First-principles data

Formula  Symmetry  Method  Remark  Magnetic moment [μB/atom]  measured
tetragonal RbMn2Be2As3  P4mm  r2SCAN+rVV10  -  0.00  -
orthorhombic U3Fe4Ge4  Immm  PBE  -  0.06  -
hexagonal Ti2Mn3Fe  P63/mmc  r²SCAN  -  0.00  -
HoPt2Si  Pnma  PBE  4f moments left out  0.00  -
orthorhombic ZnRhF7  Imma  r²SCAN  the magnetic order is undecided  0.00  -
monoclinic Rb3CuZrS4  Cm  r²SCAN  -  0.00  -
hexagonal Zr3O  P6322  PBEsol  -  0.00  -
orthorhombic Y2CrO5  Pnma  r2SCAN+U  -  0.00  -
tetragonal Cs3Ag2CrTe3  P4/nmm  r²SCAN  -  0.00  -
trigonal Pt9B  P-31m  PBE  -  0.00  -
cubic NiCr2O4  -  r²SCAN  -  0.00  saturation moment per atom 0.043 μB (spinel)
TiWNi2Ir4  Amm2  r²SCAN  -  0.15  -
monoclinic KCr5Te6Se2  C2/m  r²SCAN  -  1.07  -
Tl2ZnBr4  P42/mcm  r2SCAN+rVV10  -  0.00  -
tetragonal Sc2Rh5GaB2  P4/mbm  PBE  -  0.00  -
CrBr3  Pm-3m  r2SCAN+U  -  0.00  CrBr3 (R-3): saturation moment per atom 0.7725 μB (SQUID magnetometry)
La3HgN  Pm-3m  r²SCAN  -  0.00  -
L12 Fe3Ga  -  r²SCAN  -  1.82  -
rhombohedral Rb2KInF6  R3  r²SCAN  -  0.00  -
rhombohedral TlFeO2  R3  r2SCAN+U  -  0.00  -
orthorhombic KMnCl3  Imma  r2SCAN+U  -  0.00  -
V2O5  F-43m  r2SCAN+U  -  0.00  -
tetragonal Tl2AgTaTe4  I-42m  r2SCAN+rVV10  -  0.00  -
tetragonal LiBa4CuO4(CO3)2  I-42m  r²SCAN  -  0.00  -
UNi2Si3  I4/mmm  r²SCAN  -  0.00  -
tetragonal KOH·2H2O  I4mm  r2SCAN+rVV10  -  0.00  -
monoclinic SrZnH4  P21/m  PBEsol  -  0.00  -
KRhSn  P213  r²SCAN  -  0.00  -
α-NaMnO2  -  PBE0  -  0.00  -
orthorhombic InGa3N4  Pmn21  HSE06  -  0.00  -
OsC2O2I3  Cm  r2SCAN+D3  -  0.00  -
pyroxene-type BiGaO3  -  r²SCAN  -  0.00  -